DFT results

At the MACE-MPA-0+D3(BJ) (machine-learned potential) level, a neutral vacant Al site (Vac_Al) (site 2 of 2) in InGa3Al2N6 (Cm, no. 8) (36-atom supercell, referenced to the pure elements) shows a defect formation enthalpy ΔHf of 8.7 eV.
At the DFT-PBE level, the (010) surface of Nb2GeS (Imm2) (3.5 Å film) shows a WF of 4.7 eV.
According to DFT-PBEsol, a film with its surfaces parallel to the (010) planes of FeB4 (roughly 8 angstroms thick) (remark: doubtful) has a unit cell dimension a of 2.992 Å, a lattice constant b of 4.479 Å, an average nearest-neighbor distance ⟨dNN⟩ of 1.739 Å and a vertical distance between the top and bottom atoms of 7.303 Å.
According to HSE03, SiGe (Imm2, no. 44) has a theoretical largest energy gap near the Fermi level of 0.757 eV and a theoretical energy separation between the highest filled and lowest empty states of 0.757 eV. As measured, Si0.5Ge0.5 (alloy, amorphous) has an optical gap of 1.43 eV (film, hydrogenated a-Si,Ge:H, about 50 at.% Ge, magnetron sputtered, Tauc plot).
According to PW91, HfSSe (P21/m, no. 11) has a theoretical direct band gap of 0.798 eV.
According to B3LYP, a neutral vacant B site (Vac_B) in CsBe2BO3F2 (R32, no. 155) (36-atom supercell) has a theoretical largest energy gap near the Fermi level of 4.536 eV, a theoretical energy separation between the highest filled and lowest empty states of 0.000 eV, a net spin magnetization integrated over the cell of 3 μ_B and a maximum spin magnetic moment on a single atom of 0.776 μ_B. Experimentally, undoped CsBe2BO3F2 (R32) has an optical gap of 8.23 eV (UV absorption edge).
At the DFT (LDA) level, the (001) surface of TiW (P21/m) (20.5 Å film) (remark: doubtful: it includes the strain energy of another functional's geometry) shows an E_surf of 2.6 J/m2.
According to SevenNet-0 (machine-learned potential), a Zr substitutional on Ti (Zr_Ti) (6-fold site) in Ti2NbCAs2 (P3m1, no. 156) (1 out of 8) has a ΔE_sub of -0.2 eV.
According to PET-OMat-S (machine-learned potential), CaAg (R-3m, no. 166) has an aggregate compressional wave velocity VP of 3.395 km s⁻¹, a transverse wave speed cT in a polycrystalline solid of 1.714 km s⁻¹ and a θD^el of 193.8 K.
At the SevenNet-l3i5 (machine-learned potential) level, MgCdS2(110) (P4/mmm, no. 123) (8.0 Å thick film) shows an E_surf of 0.3 J/m2.
According to DFT-PBEsol, the (101) surface of Zr2Ni (I4/mcm) (4.0 Å film) has an average nearest-neighbor distance ⟨dNN⟩ of 2.489 Å, a slab thickness between the outermost nuclei of 2.455 Å and a smallest interatomic separation of 2.418 Å.
According to PET-OMat-S (machine-learned potential), neutral interstitial Cu (Cu_i) in CaF2 (Fm-3m, no. 225) (supercell size: 24 atoms, chemical potential limit: Ca-rich) has a defect formation enthalpy ΔHf of 5.3 eV.
According to DFT-PBE, a film with its surfaces parallel to the (110) planes of SnO2 (roughly 7 angstroms thick) has a unit cell dimension a of 5.734 Å, a lattice constant b of 10.36 Å, an average nearest-neighbor distance ⟨dNN⟩ of 2.025 Å and a vertical distance between the top and bottom atoms of 6.078 Å.
According to PET-OMat-S (machine-learned potential), Hf4NbC5 (I4/mmm) has a stiffness matrix element C44 of 157.8 GPa, a VRH Poisson's ratio of 0.208, an aggregate compressional wave velocity VP of 6.378 km s⁻¹, a transverse wave speed cT in a polycrystalline solid of 3.874 km s⁻¹ and a θD^el of 552.3 K.
According to DFT-PBE, tetragonal SrHfO3(100) (I4/mcm, no. 140) (11.6 Å thick film) (remark: doubtful) has a theoretical band gap Eg of 3.8 eV. As measured, bulk SrHfO3 (cubic perovskite, Pm-3m) has a band gap of 6.1 eV.
At the SevenNet-l3i5 (machine-learned potential) level, TiBiRu2O6 (R3, no. 146) (remark: doubtful: it relaxed to a cell whose proportions differ from the given one's by over 8%) shows an average volume per atom of 12 Å³/atom.